DFT results

DFT (r2SCAN) predicts that Nb6InSn (space group Pm-3, no. 200) (superlattice, 1/1 stacking) has a calculated bandgap of 0.00 eV.
hybrid DFT (HSE06) predicts that Li2YAg (space group F-43m, no. 216) has a calculated bandgap of 0.00 eV.
hybrid DFT (HSE06) gives Rh2PtTi4 (space group R-3m, no. 166) a calculated bandgap of 0.00 eV.
DFT (LDA) gives Sc2InAlN4 (space group Pm, no. 6) a calculated bandgap of 1.91 eV.
RS-DDH predicts that ordered Ba0.5Sr0.5O2 (space group P-1, no. 2) (superlattice, 2/2 stacking) (remark: doubtful: the cells may differ in a second way, such as a distortion that only some of them made, so their differences needn't come from the stated change) has a calculated bandgap of 5.20 eV.
hybrid DFT (HSE06) predicts that Pt3PdCoNiSi6 (space group Pm, no. 6) has a calculated bandgap of 0.00 eV.
DFT (r2SCAN) predicts that TiPtSi (space group Pnma, no. 62) has a calculated bandgap of 0.00 eV.
optB88-vdW gives RbGaAsH (space group P63mc) a calculated bandgap of 0.88 eV.
WC predicts that RhPt2AlGa (space group Cmmm, no. 65) (superlattice, 1/1 stacking) has a calculated bandgap of 0.00 eV.
DFT (PBEsol) predicts that Hf3Zr3PtPd (space group R3, no. 146) (superlattice, 1/1 stacking) has a calculated bandgap of 0.00 eV.
MGGAC predicts that Y2H2ClI3 (space group P3m1, no. 156) has a calculated bandgap of 3.89 eV.
vdW-DF2 gives PbSe2 (space group I4/mcm, no. 140) a calculated bandgap of 0.00 eV.
hybrid DFT (HSE06) gives SnTe2 (space group P63mc, no. 186) a calculated bandgap of 0.00 eV.
TM gives NbNi2 (space group Fd-3m, no. 227) a calculated bandgap of 0.00 eV.
PBEsol+D3(BJ) gives CuAu-ordered CuInS2 (space group P-4m2) (remark: doubtful: the gap is so narrow that the bands may be crossed or inverted) a calculated bandgap of 0.08 eV. When CuInS2 (I-42d) is measured, the band gap is 1.5 eV (optical absorption and thermoreflectance).
r2SCAN+rVV10 predicts that CaCo2Ga2 (space group Fddd, no. 70) has a calculated bandgap of 0.00 eV.
hybrid DFT (HSE06) gives RbKCdO2 (space group I4mm, no. 107) a calculated bandgap of 2.99 eV.
LAK gives Nb6GeSb (space group P-4m2, no. 115) (superlattice, 2/2 stacking) a calculated bandgap of 0.00 eV.
rSCAN predicts that Sc3ZnN (space group Pm-3m, no. 221) has a calculated bandgap of 0.00 eV.
DFT (r2SCAN) gives RhBiS (space group P213, no. 198) a calculated bandgap of 0.58 eV.
DFT (PBEsol) gives InN (space group P42/mnm, no. 136) a calculated bandgap of 0.00 eV. As measured, InN (wurtzite, P63mc) has a band gap of 0.7 eV (298 K, approximate).
PBE0 predicts that VCoNiSi3 (space group R3m, no. 160) has a calculated bandgap of 1.39 eV.
LDA+SOC predicts that CdI2-type HfTe2 has a calculated bandgap of 0.00 eV.
DFT (r2SCAN) predicts that TaTiCo2Pt2Al2 (space group P2/m, no. 10) (superlattice, 2/2 stacking) has a calculated bandgap of 0.00 eV.
r2SCAN+rVV10 gives GePoTe (space group P21/m, no. 11) a calculated bandgap of 0.00 eV.
hybrid DFT (HSE06) gives Ca2Al2Ga2SnGe (space group Cmmm, no. 65) (superlattice, 1/1 stacking) a calculated bandgap of 0.00 eV.
DFT (LDA) predicts that PuRh3B2 (space group P6/mmm, no. 191) has a calculated bandgap of 0.00 eV.
HSE06+D3(BJ) predicts that Zr4S5Se2Te (space group P3m1, no. 156) has a calculated bandgap of 0.00 eV.
DFT (PBEsol) gives ZrIn3 (space group I4/mmm, no. 139) a calculated bandgap of 0.00 eV.
DD-PBE0 gives LiCuAl2S4 (space group I-4, no. 82) a calculated bandgap of 3.86 eV.
hybrid DFT (HSE06) gives CaAu2Sn2 (space group C2/m, no. 12) a calculated bandgap of 0.00 eV.
hybrid DFT (HSE06) gives Cu3Au-type TiPt3 a calculated bandgap of 0.00 eV.